First-principles data

Compound  Symmetry  measured  Theory  Result
SrTa2N4  P2/c, #13  -  r2SCAN+rVV10  mean electron effective mass 0.83 electron masses
barium chloride iodide (BaICl)  Pnma, #62  -  DD-r2SCANH with spin-orbit coupling  excess of the least direct gap over the band gap by DD-r2SCANH 0.00 eV
LaCuO3  R-3c, #167  -  r2SCAN  net magnetic moment 0.0 μB per atom
CsSbO(OH)4  I222, #23  -  HSE06  net magnetic moment 0.0 μB per atom
HfN2  I4/mcm  -  r2SCAN  formation energy -1.0 eV per atom
thallium monoselenide (TlSe)  I4/mcm, #140  smallest direct gap 1.05 eV (along c, polarised optical measurement), density 8.15 g/cm³ (tetragonal)  HSE06+D3  calculated least direct gap 0.91 eV; density 8.74 g/cm³; energy above competing phases -40 meV/atom
Y3HgInCl12  C2/m, #12  -  r2SCAN+rVV10  density 3.96 g/cm³; energy above competing phases 66 meV/atom; cohesive energy 4.07 eV/atom
KNa2AgBr4  P4/mmm, #123  -  r2SCAN, of the electrons alone, at long wavelengths  birefringence 0.003; refractive index 1.806